trigonal cesium antimony bromide [P-3m1] / r²SCANh / V/N: 38.5 Å³/atom; vs experiment: volume 37.80 Å³/atom (diffraction)
cubic PdErSb [F-43m] / r2SCAN meta-GGA / V/N: 23.1 Å³/atom